According to our DFT code (LDA), the Ir/2-layer AlP/Si(110) heterostructure has an electron Schottky barrier of 0.968 eV, a decimal logarithm of the density of states at the middle of the band gap of 13.63 per eV and cm² and an ideal work of adhesion of 2.27 J m-2.
According to HSE06, PdBaTeO6 [P312] has a calculated energy gap of 3.36 eV.
At the r2SCAN level, the (001) surface plane of Pd2RaP2 [P4/mmm] shows a surface energy of 0.69 J m-2.
According to r2SCAN+rVV10, Al2Pd4CsTe2 [I4/mmm] has a density of 7.18 g/cm3, an energy above the convex hull of competing phases of 23 meV/atom, a cohesive energy E_c of 4.27 eV per atom and a density of states at the Fermi energy of 0.50 per eV per atom.
At the the study of adsorption in HSE06 (starting from r2SCAN's structures) level, the (010) surface of AgCuZnCl4 [Pc] shows a HSE06 adsorption energy of CO of -0.69 eV.
At the DFT code (PBE-D4) level, SiO2 with the ATS framework at 380 K and 8 bar (Cl2, no co-adsorbates) shows a Q_st of 31.9 kJ mol⁻¹, a barrier to diffusion through the crystal of 2.28 RT and a log10 of the Henry coefficient in mmol g⁻¹ bar⁻¹ of 0.852.
According to PBE, the (0001) surface plane of Pt3Li4 [P6/mmm] has a surface energy of 0.60 J m-2.
At the r2SCAN level, LaCaSi2 [Amm2] shows a net magnetization of 0.00 μB per atom.
At the r2SCAN level, PbAlO2H2F3 [P-1] shows an electronic dielectric permittivity ε_el (r2SCAN meta-GGA) of 2.86.
At the HSE06 level, AlTl2Se2Br [I-4m2] shows a calculated min. direct gap of 2.18 eV.
At the r2SCAN level, HgSc4Si4 [Pmmn] shows a net magnetization of 0.00 μB per atom.
At the r2SCAN level, Au3InPb [P21/c] shows an average volume per atom of 22.6 A^3/atom.
At the r2SCAN+D4 level, ThS2 [P63mc] shows an average volume per atom of 29.1 A^3/atom. Experiment gives ThS2 (Pnma) a volume of 22.29 Å³/atom (diffraction).
According to r2SCAN+rVV10, the (001) surface plane of Ir2CaGe2 [I4/mmm] has a vacuum work function of 2.35 eV.
According to HSE06+D3, TaOAt2 [C2/m] has a calculated energy gap of 1.39 eV.
At the r2SCAN level, Ga3NiCo2 [R3m] (remark: the magnetic order is undecided) shows a maximum local magnetic moment of 2.15 Bohr magnetons, a J_s of 0.00 T, an absolute value of the spin polarization at E_F of 0.0 % and an energy of the lowest non-ferromagnetic order relative to the ferromagnetic state of -1 meV per magnetic atom.
According to PBE, the H3CO-Si(O)(O)-Si-F dimer structure (ε = −1%) has an energy cost of strain and steric crowding of 0.86 eV per dimer and an ionization potential of 4.65 eV.
At the PBE level, Pt3In7 [Im-3m] shows a density of 10.40 g/cm3, an energy above the convex hull of competing phases of 2 meV/atom, a cohesive energy E_c of 3.70 eV per atom and a density of states at the Fermi energy of 0.22 per eV per atom.
According to RPBE, the (001) surface plane of Ru5V2TiGe2 [I4/mmm] has a RPBE-calculated nitrogen adsorption energy ΔE_N* of -0.36 eV.
At the HSE06 level, Be2OsH6 [Fm-3m] shows a calculated min. direct gap of 3.88 eV.
At the r2SCAN+rVV10 level, NiFe2As2Te4 [P21/c] (no spin) shows a density of 7.96 g/cm3 and a cohesive energy E_c of 3.56 eV per atom.
At the r2SCAN+rVV10 level, Sr2TeF2 [I4/mmm] shows an average volume per atom of 22.4 A^3/atom.
According to HSE06, α-PbO2-type MgH2 has a calculated energy gap of 4.73 eV.
At the r2SCAN+rVV10 level, Zn(OH)2 [P-3m1] shows a density of 4.18 g/cm3, an energy above the convex hull of competing phases of 17 meV/atom and a cohesive energy E_c of 3.70 eV per atom. In experiments on Zn(OH)2 (P-3m1), the density is 4 g/cm³ (CdI2 type (C6), high-pressure form, powder, synthesised above 120 kbar at 400 C).
According to r2SCAN, Zr4In3N3 [R-3m] has a formation enthalpy of -1.24 eV per atom.
At the r2SCAN level, the (001) surface plane of tetragonal ZrOS shows an ionization potential of 6.98 eV.
At the HSE06 level, BeCdTe2 [I-42d] shows a calculated energy gap of 2.67 eV.
According to r2SCAN+rVV10, Re4Li4O7SeF16 [Pm] has an average volume per atom of 12.8 A^3/atom.
According to r2SCAN, beta-ThAs2 has a net magnetization of 0.00 μB per atom.
At the r2SCAN level, La2SmAl6 [P6/mmm] shows a formation enthalpy of -0.51 eV per atom.
At the VASP (PBEsol) level, a crystal of GaSb with zinc doping of 10^18.7 per cm³, thermally annealed at 400 °C following 400 °C growth at anion share 0.6 under hydrogen at 10^−1 bar shows a log₁₀ of the hole density in cm⁻³ of 18.89, an E_A − E_V of 0.0105 eV and a dopant chemical potential relative to saturation of -0.646 eV.
At the HSE06 level, h-BN [P63/mmc] shows a calculated min. direct gap of 6.02 eV. Experimentally, BN (hexagonal (layered), P63/mmc) has a smallest direct gap of 6.42 eV (film, 300 K, photocurrent excitation spectroscopy).